Calculated properties

Crystal  Symmetry  System  Theory  Calculated band gap [eV]  measured
Ti2SnPb3O9  #123  -  DFT-PBE  1.78  -
Al4NPAs2  P-42m  on the lattice of Ga4NPAs2  WC  0.00  -
Cu2La2BaO6  #139  -  revTPSS  0.00  -
Zn6HgCdS8  #156  shear strain of +4.5% between the [11-20] and [1-100] directions  HSE06@PBE  1.76  -
KClF4  I4/mcm  -  PBEsol+D3(BJ)  3.48  -
ScNbO4  Cmmm  -  DFT-PBE  2.11  ScNbO4 (monoclinic wolframite-type, P2/c): band gap 4.8 eV (powder, UV-vis diffuse reflectance)
SnMg2SiN4  #121  -  DFT-HSE06  2.67  -
α-GeTe  R3m  -  HSE06@PBE  0.65  optical gap 0.5 eV